When unstrained CuGaTe2 (chalcopyrite, I-42d) is measured, the band gap is 1.2 eV (300 K). Calculations on chalcopyrite CuGaTe2 (biaxial ε_∥ = +1.6%, (001) plane) with DFT (LDA) yield a theoretical band gap of 0.00 eV.
With DFT-PBE, we obtain for V4NbC5 (I4/mmm) a theoretical band gap of 0.00 eV.
With DFT (LDA), we obtain for In5Ga3O12 (P1) (biaxial ε_∥ = +2%, (001) plane) a theoretical band gap of 0.79 eV.
As measured, unstrained CdSe (zincblende, F-43m) has a band gap of 1.7 eV (300 K). With HSE06@PBE, we obtain for CdSe (F-43m) (at the lattice parameters of CdS) a theoretical band gap of 1.71 eV.
In the lab, unstrained Ga2PAs (alloy, F-43m) shows a band gap of 2.0 eV (300 K). With HSE06@PBE, we obtain for Ga2PAs (Cm) (biaxial ε_∥ = +4.5%, (001) plane) a theoretical band gap of 0.74 eV.
With HSE06@PBE, we obtain for Ga3SeS2 (C2/m) (biaxial ε_∥ = +1.6%, (010) plane) a theoretical band gap of 2.00 eV.
In experiments on AgGaO2 (3-layer polytype, R-3m), the band gap is 2.5 eV (powder, diffuse reflectance). With DFT-PBE, we obtain for 2H-AgGaO2 a theoretical band gap of 0.59 eV.
Calculations on Cd4PTe2Br (Pmm2) (+2.4% uniaxial deformation along [100]) with HSE03 yield a theoretical band gap of 0.92 eV.
With rSCAN, we obtain for HfTa2NbO8 (Imm2) a theoretical band gap of 0.00 eV.
When unstrained TiSe2 (1T, normal (undistorted) phase, P-3m1) is measured, the band gap is 0.08 eV (single crystal, ARPES). With optB88-vdW, we obtain for TiSe2 (P-3m1) (at the lattice parameters of SnSe2) a theoretical band gap of 0.00 eV.
In the lab, ZnSnO3 (R-3) shows a band gap of 3.7 eV (powder, optical absorption). With PBE+D3(BJ), we obtain for ilmenite-type ZnSnO3 (R-3) a theoretical band gap of 1.23 eV.
Calculations on Cs2TaNbO6 (Pmm2) with SCAN yield a theoretical band gap of 2.35 eV.
When unstrained SnSe2 (1T layered hexagonal (trigonal), P-3m1) is measured, the band gap is 1.0 eV (optical absorption). Calculations on 1T-SnSe2 (under biaxial strain of +2.4% in the (0001) plane, other dimensions fixed) with GW (G₀W₀@PBE) yield a theoretical band gap of 0.72 eV.
Calculations on Zr5Sn3O (P63/mcm) ([0001], [1-100] shear strain component = +2.25%) with DFT-r2SCAN yield a theoretical band gap of 0.00 eV.
Calculations on Ni2GeSi (Pmn21) (+2% uniaxial deformation along [100]) with DFT-r2SCAN yield a theoretical band gap of 0.00 eV.
With DFT-HSE06, we obtain for BaSrFeH6 (F-43m) (on the lattice of BaCaFeH6) a theoretical band gap of 3.17 eV.